First-principles data

When PtMg3Sr in P21/m, No. 11 is calculated with DFT (r2SCAN), the ħω_p (intraband, unscreened) is 4.24 eV, the minimum unscreened plasma energy over polarizations is 3.70 eV, the ħω of the lowest plasmon is 8.73 eV, the plasmonic figure of merit −ε′/ε″ at 633 nm is 1.0, the total solar absorptance of an opaque surface is 27 % and the luminous transmittance T_lum for a 10 nm thin film is 37 %.

We ran DFT (r2SCAN) on YNi4ZnGa2 in R-3m and found that its ħω_p (intraband, unscreened) is 4.82 eV, its minimum unscreened plasma energy over polarizations is 3.78 eV, its ħω of the lowest plasmon is 14.46 eV, its plasmonic figure of merit −ε′/ε″ at 633 nm is 0.54, its total solar absorptance of an opaque surface is 34 % and its luminous transmittance T_lum for a 10 nm thin film is 32 %.

When Mg6AgIn2 in P-62m is calculated with DFT (r2SCAN), the ħω_p (intraband, unscreened) is 5.43 eV, the minimum unscreened plasma energy over polarizations is 4.84 eV, the ħω of the lowest plasmon is 10.82 eV, the plasmonic figure of merit −ε′/ε″ at 633 nm is 1.1, the total solar absorptance of an opaque surface is 21 % and the luminous transmittance T_lum for a 10 nm thin film is 16 %.

When SrScCu10 in Pmmm is calculated with DFT (r2SCAN), the ħω_p (intraband, unscreened) is 5.21 eV, the minimum unscreened plasma energy over polarizations is 3.83 eV, the ħω of the lowest plasmon is 7.82 eV, the plasmonic figure of merit −ε′/ε″ at 633 nm is 0.72, the total solar absorptance of an opaque surface is 30 % and the luminous transmittance T_lum for a 10 nm thin film is 38 %.

We ran DFT (r2SCAN) on MgNb2Pt9 in P4/mmm and found that its ħω_p (intraband, unscreened) is 2.11 eV, its minimum unscreened plasma energy over polarizations is 2.02 eV, its total solar absorptance of an opaque surface is 40 %, its luminous transmittance T_lum for a 10 nm thin film is 11 %, its width of the hyperbolic frequency range is 0.00 eV and its average interband ε₂ between 800 and 2500 nm is 36.

When CoMg2BaH8 in P-3m1, No. 164 is calculated with DFT (r2SCAN), the ħω_p (intraband, unscreened) is 2.73 eV, the ħω of the lowest plasmon is 1.65 eV, the optical transparency window width ΔE above the plasmon is 0.00 eV, the total solar absorptance of an opaque surface is 67 %, the luminous transmittance T_lum for a 10 nm thin film is 93 % and the width of the hyperbolic frequency range is 0.08 eV.

We ran DFT (r2SCAN) on Ga5Ni2Hf4 in P2/m, No. 10 and found that its ħω_p (intraband, unscreened) is 3.79 eV, its minimum unscreened plasma energy over polarizations is 3.02 eV, its ħω of the lowest plasmon is 16.48 eV, its total solar absorptance of an opaque surface is 43 %, its luminous transmittance T_lum for a 10 nm thin film is 21 % and its width of the hyperbolic frequency range is 0.00 eV.

We ran DFT (r2SCAN) on Ba2Ag3Zn2 in Cmcm and found that its ħω_p (intraband, unscreened) is 3.33 eV, its minimum unscreened plasma energy over polarizations is 2.98 eV, its ħω of the lowest plasmon is 7.81 eV, its plasmonic figure of merit −ε′/ε″ at 633 nm is 0.77, its total solar absorptance of an opaque surface is 34 % and its luminous transmittance T_lum for a 10 nm thin film is 37 %.

We ran DFT (r2SCAN) on CuPd2Sc in Fm-3m, No. 225 and found that its ħω_p (intraband, unscreened) is 5.82 eV, its ħω of the lowest plasmon is 9.34 eV, its total solar absorptance of an opaque surface is 40 %, its luminous transmittance T_lum for a 10 nm thin film is 31 % and its average interband ε₂ between 800 and 2500 nm is 18.

When Cd3MgLi4 in P-4m2, No. 115 is calculated with DFT (r2SCAN), the ħω_p (intraband, unscreened) is 6.86 eV, the minimum unscreened plasma energy over polarizations is 6.63 eV, the ħω of the lowest plasmon is 2.41 eV, the optical transparency window width ΔE above the plasmon is 0.00 eV, the plasmonic figure of merit −ε′/ε″ at 633 nm is 4.5 and the total solar absorptance of an opaque surface is 21 %.

We ran DFT (r2SCAN) on PtNi4W in F-43m, No. 216 and found that its ħω_p (intraband, unscreened) is 3.34 eV, its ħω of the lowest plasmon is 17.54 eV, its plasmonic figure of merit −ε′/ε″ at 633 nm is 0.18, its total solar absorptance of an opaque surface is 33 %, its luminous transmittance T_lum for a 10 nm thin film is 11 % and its average interband ε₂ between 800 and 2500 nm is 71.

We ran DFT (r2SCAN) on PdMgSm in P-62m, No. 189 and found that its ħω_p (intraband, unscreened) is 3.29 eV, its minimum unscreened plasma energy over polarizations is 2.94 eV, its ħω of the lowest plasmon is 11.78 eV, its plasmonic figure of merit −ε′/ε″ at 633 nm is 0.51, its total solar absorptance of an opaque surface is 37 % and its luminous transmittance T_lum for a 10 nm thin film is 33 %.

When PtMg2BaGe in I4mm, No. 107 is calculated with DFT (r2SCAN), the ħω_p (intraband, unscreened) is 3.85 eV, the minimum unscreened plasma energy over polarizations is 2.89 eV, the ħω of the lowest plasmon is 11.16 eV, the plasmonic figure of merit −ε′/ε″ at 633 nm is 0.08, the total solar absorptance of an opaque surface is 47 % and the luminous transmittance T_lum for a 10 nm thin film is 26 %.

When In4Sn in C2/m is calculated with DFT (r2SCAN), the ħω_p (intraband, unscreened) is 9.23 eV, the minimum unscreened plasma energy over polarizations is 8.70 eV, the ħω of the lowest plasmon is 11.60 eV, the plasmonic figure of merit −ε′/ε″ at 633 nm is 2.2, the total solar absorptance of an opaque surface is 11 % and the luminous transmittance T_lum for a 10 nm thin film is 13 %.

We ran DFT (r2SCAN) on AlGa6La2 in P-3m1, No. 164 and found that its ħω_p (intraband, unscreened) is 4.43 eV, its minimum unscreened plasma energy over polarizations is 3.42 eV, its ħω of the lowest plasmon is 13.57 eV, its plasmonic figure of merit −ε′/ε″ at 633 nm is 0.09, its total solar absorptance of an opaque surface is 34 % and its luminous transmittance T_lum for a 10 nm thin film is 14 %.

When Au (gold) in I4/mmm, No. 139 is calculated with DFT (r2SCAN), the ħω_p (intraband, unscreened) is 9.24 eV, the minimum unscreened plasma energy over polarizations is 9.12 eV, the interband transition threshold is 1.83 eV, the plasmonic figure of merit −ε′/ε″ at 633 nm is 2.3, the total solar absorptance of an opaque surface is 20 % and the luminous transmittance T_lum for a 10 nm thin film is 49 %. In the lab, Au (Fm-3m) shows a plasma energy of 9.03 eV (Drude fit by eye to infrared optical constants).

When Ir2TiMg3 in Fd-3m, No. 227 is calculated with DFT (r2SCAN), the ħω_p (intraband, unscreened) is 2.47 eV, the ħω of the lowest plasmon is 12.22 eV, the total solar absorptance of an opaque surface is 46 %, the luminous transmittance T_lum for a 10 nm thin film is 16 % and the average interband ε₂ between 800 and 2500 nm is 27.

When Sc8SiTe4Se3 in R-3m, No. 166 is calculated with DFT (r2SCAN), the ħω_p (intraband, unscreened) is 2.96 eV, the minimum unscreened plasma energy over polarizations is 2.15 eV, the ħω of the lowest plasmon is 17.26 eV, the total solar absorptance of an opaque surface is 58 %, the luminous transmittance T_lum for a 10 nm thin film is 48 % and the width of the hyperbolic frequency range is 0.43 eV.

We ran DFT (r2SCAN) on YSc3Ni2 in C2/m and found that its ħω_p (intraband, unscreened) is 2.04 eV, its minimum unscreened plasma energy over polarizations is 1.73 eV, its ħω of the lowest plasmon is 12.66 eV, its plasmonic figure of merit −ε′/ε″ at 633 nm is 0.01, its total solar absorptance of an opaque surface is 45 % and its luminous transmittance T_lum for a 10 nm thin film is 30 %.

When YNi4Cd in F-43m is calculated with DFT (r2SCAN), the ħω_p (intraband, unscreened) is 3.39 eV, the ħω of the lowest plasmon is 8.78 eV, the plasmonic figure of merit −ε′/ε″ at 633 nm is 0.66, the total solar absorptance of an opaque surface is 37 %, the luminous transmittance T_lum for a 10 nm thin film is 30 % and the average interband ε₂ between 800 and 2500 nm is 52.

We ran DFT (r2SCAN) on Ta3V8Al in R3m and found that its ħω_p (intraband, unscreened) is 2.73 eV, its minimum unscreened plasma energy over polarizations is 2.52 eV, its ħω of the lowest plasmon is 20.20 eV, its total solar absorptance of an opaque surface is 38 %, its luminous transmittance T_lum for a 10 nm thin film is 14 % and its width of the hyperbolic frequency range is 0.00 eV.

We ran DFT (r2SCAN) on Al4Zn5Ag in C2/m, No. 12 and found that its ħω_p (intraband, unscreened) is 8.96 eV, its minimum unscreened plasma energy over polarizations is 8.19 eV, its ħω of the lowest plasmon is 13.82 eV, its plasmonic figure of merit −ε′/ε″ at 633 nm is 1.5, its total solar absorptance of an opaque surface is 14 % and its luminous transmittance T_lum for a 10 nm thin film is 15 %.

We ran DFT (r2SCAN) on Al15Mg2Sr2 in R-3m, No. 166 and found that its ħω_p (intraband, unscreened) is 5.02 eV, its minimum unscreened plasma energy over polarizations is 4.74 eV, its ħω of the lowest plasmon is 13.68 eV, its plasmonic figure of merit −ε′/ε″ at 633 nm is 0.91, its total solar absorptance of an opaque surface is 20 % and its luminous transmittance T_lum for a 10 nm thin film is 12 %.

We ran DFT (r2SCAN) on ZnPtZr in Cmcm, No. 63 and found that its ħω_p (intraband, unscreened) is 4.36 eV, its minimum unscreened plasma energy over polarizations is 4.15 eV, its ħω of the lowest plasmon is 14.52 eV, its plasmonic figure of merit −ε′/ε″ at 633 nm is 0.06, its total solar absorptance of an opaque surface is 44 % and its luminous transmittance T_lum for a 10 nm thin film is 29 %.

When Ni2YGe2 in P4/nmm, No. 129 is calculated with DFT (r2SCAN), the ħω_p (intraband, unscreened) is 4.80 eV, the minimum unscreened plasma energy over polarizations is 3.90 eV, the ħω of the lowest plasmon is 16.57 eV, the plasmonic figure of merit −ε′/ε″ at 633 nm is 0.36, the total solar absorptance of an opaque surface is 42 % and the luminous transmittance T_lum for a 10 nm thin film is 38 %.

When Ga2RhSr in R-3m, No. 166 is calculated with DFT (r2SCAN), the ħω_p (intraband, unscreened) is 4.94 eV, the minimum unscreened plasma energy over polarizations is 1.63 eV, the ħω of the lowest plasmon is 12.84 eV, the plasmonic figure of merit −ε′/ε″ at 633 nm is 0.45, the total solar absorptance of an opaque surface is 42 % and the luminous transmittance T_lum for a 10 nm thin film is 42 %.

When CrTaTi in Imma, No. 74 is calculated with DFT (r2SCAN), the ħω_p (intraband, unscreened) is 3.46 eV, the minimum unscreened plasma energy over polarizations is 2.82 eV, the ħω of the lowest plasmon is 10.32 eV, the plasmonic figure of merit −ε′/ε″ at 633 nm is 0.12, the total solar absorptance of an opaque surface is 39 % and the luminous transmittance T_lum for a 10 nm thin film is 16 %.

When Ru2Rh4Pt3 in C2/m is calculated with DFT (r2SCAN), the ħω_p (intraband, unscreened) is 5.73 eV, the minimum unscreened plasma energy over polarizations is 5.07 eV, the plasmonic figure of merit −ε′/ε″ at 633 nm is 0.96, the total solar absorptance of an opaque surface is 18 %, the luminous transmittance T_lum for a 10 nm thin film is 10 % and the width of the hyperbolic frequency range is 0.00 eV.

We ran DFT (r2SCAN) on Pd5Sb in C2/m, No. 12 and found that its ħω_p (intraband, unscreened) is 4.25 eV, its minimum unscreened plasma energy over polarizations is 4.08 eV, its plasmonic figure of merit −ε′/ε″ at 633 nm is 0.48, its total solar absorptance of an opaque surface is 35 %, its luminous transmittance T_lum for a 10 nm thin film is 28 % and its width of the hyperbolic frequency range is 0.00 eV.

We ran DFT (r2SCAN) on FeCoIr2Be2Si2 in P-4m2 and found that its ħω_p (intraband, unscreened) is 5.13 eV, its minimum unscreened plasma energy over polarizations is 5.03 eV, its ħω of the lowest plasmon is 22.99 eV, its total solar absorptance of an opaque surface is 48 %, its luminous transmittance T_lum for a 10 nm thin film is 29 % and its width of the hyperbolic frequency range is 0.00 eV.

When Mg3Pt4Si2 in C2/m is calculated with DFT (r2SCAN), the ħω_p (intraband, unscreened) is 5.59 eV, the minimum unscreened plasma energy over polarizations is 4.64 eV, the ħω of the lowest plasmon is 17.25 eV, the plasmonic figure of merit −ε′/ε″ at 633 nm is 0.56, the total solar absorptance of an opaque surface is 32 % and the luminous transmittance T_lum for a 10 nm thin film is 27 %.

When Fe2TaHf in P4/mmm, No. 123 is calculated with DFT (r2SCAN), the ħω_p (intraband, unscreened) is 3.99 eV, the ħω of the lowest plasmon is 20.29 eV, the total solar absorptance of an opaque surface is 44 %, the luminous transmittance T_lum for a 10 nm thin film is 19 % and the average interband ε₂ between 800 and 2500 nm is 28.